First-principles data

Crystal; Space group; System; Method; Remark; Result; measured
trigonal ordered PtSe1.8Te0.2; P3m1; neutral tellurium self-interstitial (Te_i), 45-atom cell; optB88-vdW; -; N(E) within ~0.4 eV of EF 0.272 states/eV per atom; -
orthorhombic MgGeN2; Pna2_1; scandium substituting for germanium (Sc_Ge), 1 in 8; HSE; -; "calculated largest gap near EF 3.457 eV; calculated gap between the highest occupied and lowest unoccupied levels 0.373 eV; cell spin magnetic moment 1 μ_B; maximum spin magnetic moment on a single atom 0.387 μ_B"; MgGeN2 (Pna21): band gap 4.28 eV (film, optical transmittance)
MgGa2SeSTe2; P1; -; HSE; -; calculated VBM–CBM gap 2.52 eV; -
rhombohedral ZnCuRhLa(11-20) surface; R3m; 6.4 Å film; r2SCAN+SOC; -; N(E) within ~0.2 eV of EF 0.480 states/eV per atom; -
rhombohedral AlPd6La2(0001) surface; R-3m; 17.4 Å film; GGA-PBEsol; -; N(E) within ~0.2 eV of EF 0.310 states/eV per atom; -
orthorhombic Cd2OSe; Pnma; tellurium substituting for selenium (Te_Se), 12.5% Te; HSE; -; calculated gap between the highest occupied and lowest unoccupied levels 0.199 eV; -
K2LiInAs2; Cmce; -; r²SCAN; -; calculated smallest direct gap 1.168 eV; -
triclinic Cu5Pt6; P1; zinc substituting for copper (Zn_Cu) (site 4 of 5), 1 in 15; r²SCAN; -; "a-axis lattice constant 4.681 angstrom; length of lattice vector b 6.003 angstrom; c lattice constant 6.019 angstrom; average nearest-neighbor distance at the 12-coordinate dopant site 2.691 angstrom; ΔV/V (per-atom volumes) 0.359 %"; -
LaCoIn5; P4/mmm; Pd substituting for Co, 1 in 4; SevenNet-0 (machine-learned potential); -; substitutional energy -1.36 eV; -
rhombohedral Sn5Si2Ge7; R3m; neutral germanium-site vacancy (V_Ge) (site 2 of 7), 42-atom cell, from the pure elements; GAM; doubtful: it includes the strain energy of another functional's geometry; ΔEf -0.50 eV; -
tetragonal ordered Ba0.5Sr0.5WO4; I-4m2; -; GGA-PBEsol; -; softest optical mode frequency at q = 0 (negative if unstable) 52.78 1/cm; -
Au3Sb2; P-3m1; (0001) surface, 8.2 Å film; r²SCAN; -; N(E) within ~0.2 eV of EF 0.433 states/eV per atom; -
orthorhombic V2Mg3O8; Cmce; -; HSE; -; "calculated largest gap near EF 5.102 eV; calculated gap between the highest occupied and lowest unoccupied levels 5.102 eV"; optical gap 3.85 eV (fundamental absorption boundary, optical absorption)
monoclinic Bi3Mg2Sr4P; Cm; -; r²SCAN; -; mean atomic volume 33.8 Å^3/atom; -
Fe2RhAu; P4/mmm; Ag substituting for Au, 1 in 8; GGA-PBEsol; -; "N(E) within ~0.4 eV of EF 0.833 states/eV per atom; spin polarization near the Fermi level -31.71 %; cell spin magnetic moment 52.75 μ_B; maximum spin magnetic moment on a single atom 2.921 μ_B"; -
monoclinic SnAl7Ag8; Cm; far pair; GAM; -; N(E) within ~0.4 eV of EF 0.286 states/eV per atom; -
monoclinic AgBaSbSe3(001) surface; P2_1/m; 9.0 Å film; GGA-PBEsol; -; IP 5.38 eV; -
Ga4AlPSb4; R3m; (11-20) surface, 4.2 Å film; HSE; -; electron affinity (EA) 3.59 eV; -
monoclinic Cd8Mg8S4AsTe11; C2; -; r2SCAN+D3(BJ)-ATM; -; maximum spin magnetic moment on a single atom 0.421 μ_B; -
monoclinic MnBaAs2O8(100) surface; C2/m; 8.1 Å film; HISS; not the ground state; maximum spin magnetic moment on a single atom 2.563 μ_B; -
Ta2AlC MAX phase; P63/mmc; -; OFR2; -; N(E) within ~0.4 eV of EF 0.309 states/eV per atom; -
Ag8As; I4/mmm; (100) surface, 13.0 Å film; HSE; -; N(E) within ~0.2 eV of EF 0.294 states/eV per atom; -
tetragonal NiRhCaSi2; I-4m2; neutral interstitial oxygen (O_i), 25-atom cell; r²SCAN; -; N(E) within ~0.4 eV of EF 0.476 states/eV per atom; -
rhombohedral ordered In0.5GaAl0.5O3(11-20) surface; R-3; 7.8 Å film; TM; -; electron affinity (EA) 4.97 eV; -
monoclinic Cd3Mg3S4Te2; Pm; neutral magnesium-site vacancy (V_Mg) (site 1 of 3), 24-atom cell; r²SCAN; doubtful: the moment doesn't fit the electron count, so bands are partly filled on this k-mesh; "cell spin magnetic moment 1.25 μ_B; maximum spin magnetic moment on a single atom 0.289 μ_B"; -
monoclinic Zn5BeS3Se3; Cm; neutral beryllium self-interstitial (Be_i), 36-atom cell, from the pure elements; PET-OMat-S (machine-learned potential); -; ΔEf 2.86 eV; -
monoclinic Ga6P3As2Sb; Cm; neutral arsenic-site vacancy (V_As) (site 1 of 2), 36-atom cell; r²SCAN; -; "mean outward NN displacement Δr around the defect -0.240 angstrom; largest host-atom relaxation distance 0.955 angstrom"; -
SrRh6As4; P-6m2; Si substituting for As (9-fold site), 1 in 12; GGA-PBEsol; -; substitutional energy -1.29 eV; -
FrLiZnPo2; I-4m2; Bi substituting for Po, 1 in 10; LDA; -; "cell spin magnetic moment 1 μ_B; maximum spin magnetic moment on a single atom 0.354 μ_B"; -
Ti4Ta3MoC6; P1; -; HISS+SOC; -; calculated VBM–CBM gap 0.00 eV; -
tetragonal Zn4MgCa2Ge3; P-4m2; neutral calcium-site vacancy (V_Ca), 30-atom cell; r²SCAN; -; "mean outward NN displacement Δr around the defect -0.024 angstrom; largest host-atom relaxation distance 0.066 angstrom"; -
Ni3PtSi4; Pm; -; GGA-PBEsol; -; B0 188 GPa; -